First-principles data

GeSeSnTe in No. 6 by PBEsol → mean atomic volume 27.1 Å^3/atom
lanthanum silver silicide (La₂Ag₃Si) in No. 25 by AM05 → mean atomic volume 23.0 Å^3/atom
Al₂AsIn₄Sb₅ in No. 156, +2% (0001) biaxial strain by TM → mean atomic volume 32.3 Å^3/atom
F₄La₂S₂Sr in No. 139, -1% (001) biaxial strain by PET-MAD-S 1.6 (machine-learned potential) → mean atomic volume 17.9 Å^3/atom
Cr3Si-type Nb₃Rh, +0.75% (001) biaxial strain by r2SCAN-L → mean atomic volume 17.4 Å^3/atom; vs experimental value: unstrained Nb3Rh (Pm-3n): volume = 16.73 Å³/atom (diffraction)
Nb-Ir-Co compound NbIrCo₂ in No. 123, +1.6% (110) biaxial strain by r²SCAN → mean atomic volume 13.1 Å^3/atom
strontium platinum tungsten oxide (SrPtWO₆) in No. 149 by r²SCAN → mean atomic volume 14.1 Å^3/atom
LaNiRuSn2 in I-4m2 by r²SCAN → mean atomic volume 21.6 Å^3/atom